Computed values

1. CSe2 (Pa-3), at 1.5 GPa: HSEsol electron effective mass m* 1.33 m₀
2. HgO (R3m): r2SCAN meta-GGA optical reflectivity at a wavelength of 589 nm 21.33 %, real refractive index (589 nm) 2.306, imaginary part of the refractive index at 589 nm 0.892, real refractive index (193 nm) 1.863, imaginary part of the refractive index at 193 nm 0.588; vs experimental value: HgO (montroydite, orthorhombic, Pnma): refractive index 2.5 (at 589 nm, single value)
3. Ta5WRu6 (Immm): r²SCAN+rVV10 calculated band gap Eg 0.00 eV
4. Mg3ZnSTeSe2 (Amm2): HSE06 hybrid DFT calculated band gap Eg 1.84 eV
5. YScTe (P4/nmm): r2SCAN meta-GGA bulk modulus 72 GPa
6. Mn8Co10NiPd (I4/mmm), at a pressure of 5 GPa: DFT (PBEsol) magnetization M 1.66 μB per atom
7. CaNb2O6 (P4/mmm): SevenNet-l3i5 (machine-learned potential) (remark: without LO-TO splitting) highest phonon wavenumber at q = 0 (without LO–TO splitting) 838 1/cm; vs experimental value: CaNb2O6 (Pbcn): highest zone-centre phonon 904 cm⁻¹ (powder, FT-Raman at room temperature)
8. PdInF6 (P-1), -1.2% [100] uniaxial strain: r2SCAN meta-GGA (remark: doubtful: the average over energy may be far from the value at the Fermi level itself, and can even change the other way) density of electronic states g(E) within roughly 0.2 eV on either side of the Fermi level 0.592 states/eV per atom